Crystal	Space group	System	observed	Theory	Compression modulus [GPa]
As3Y2Zr	I4/mmm	-	-	HSE06 hybrid DFT	96
ScPd4CuGa2	P4/mmm	-	-	GGA-PBEsol	162
LaAg4In	F-43m	-	-	GGA-PBEsol	92
CSiTi2	P4/mmm	-	-	HSE06 hybrid DFT	170
InAl2PAs2	Cm	-	-	PET-OMat-S (machine-learned potential)	64
HfK2O6Ru	Fm-3m	-	-	MACE-MPA-0 (machine-learned potential)	151
trigonal BaSi2	-	-	BaSi2 (Pnma): bulk modulus = 27.94 GPa (powder, high-pressure X-ray diffraction)	GGA-PBEsol	58
Al3Cu3S5Se	P31m	-	-	GGA-PBEsol	82
NiPdZn2	P4/mmm	-	-	vdW-DF2	104
Al3Ga2Mg3Zn	P-62m	-	-	GGA-PBEsol	64
ordered GaAs0.8Sb0.2	I-4m2	-	-	GGA-PBEsol	65
CsLiTe2Zn	I-4m2	-	-	PET-OMat-S (machine-learned potential)	18
C2HfNb	P4/mmm	-	-	GGA-PBEsol	288
MnOsSi4	P4/mmm	-	-	GGA-PBEsol	194
BaGa2Te4	P4/nbm	-	-	DFT-LDA	28
IrMo4Pt3	Amm2	-	-	PET-OMat-S (machine-learned potential)	269
hcp Ti	-	-	bulk modulus = 105.1 GPa (300 K)	PET-OMAD-S (machine-learned potential)	109
B6AsN5	P31m	-	-	GGA-PBEsol	306
CuSbTe	Pmn21	-	-	GGA-PBEsol	71
zinc-blende GaN	F-43m	-	GaN (P63mc): bulk modulus = 210 GPa (isotropic average of measured elastic constants)	r2SCAN meta-GGA	197
Al2PdPt	P4/mmm	-	-	PET-OMat-S (machine-learned potential)	162
IrRh2Zn	Cmmm	-	-	MACE-MPA-0 (machine-learned potential)	246
Fe3Ni2	Immm	-	Fe0.60Ni0.40 (alloy, Fm-3m): bulk modulus = 129 GPa (paramagnetic-state modulus)	MACE-MPA-0 (machine-learned potential)	157
CoFeGaHf	F-43m	-	-	HSE06 hybrid DFT	198
BiBr4Lu3O4	I4mm	-	-	rVV10	42
Nb5Ta	C2/m	-	-	PET-OMAD-S (machine-learned potential)	152
HfZrSiGeO8	I-4m2	-	-	vdW-DF3-opt2	213
ordered Ti2Ni2InSb0.5As0.5	I-4	-	-	PET-OMat-S+D3(BJ) (machine-learned potential)	134
Pb2Sn2S3Se	Pm	-	-	PET-OMat-S (machine-learned potential)	36
CaMg2S3	Immm	-	-	GGA-PBEsol	71
Al3As4In4Sb3	R3m	-	-	r2SCAN meta-GGA	56
α-quartz SiO2	P3221	at 4.5 GPa	SiO2 (quartz, P3121) at ambient pressure: bulk modulus = 39 GPa (298 K)	r2SCAN meta-GGA	61